Simulation summary

formula  symmetry  expt.  method  calculated energy gap [eV]
CuInSeS  I212121  CuInSeS (alloy, I-42d): band gap 1.2 eV  HSE  1.06